DFT results

Formula; Symmetry; Case; Method; Volume V from the PBE functional revised for solids (PBEsol) [Å³ per atom]; E_form at the PBEsol level [eV atom⁻¹]; expt.
PtTl2; I4/mcm; compare: mixture; PBEsol; 21.81; -0.078; volume = 21.58 Å³/atom (diffraction)
La2NiGaSi2; Imm2; compare: mixture; PBEsol; 20.81; -0.762; -